Crystal & Space group & measured & Method & Result \\
\hline
K$_2$Mo$_9$S$_{11}$ & R$\bar{3}$c, No. 167 & volume 20.29 Å³/atom (293 K, diffraction) & r2SCAN meta-GGA & volume per atom 20.6 A^3/atom \\
MnIn$_2$Cl$_2$F$_2$ & C2/m, No. 12 & - & r2SCAN+U+rVV10 & effective electron mass in the b direction 0.26 m_e; electron mass 14° off the [10$\bar{1}$] direction 0.51 m_e; electron mass 18° off the [101] direction 1.2 m_e \\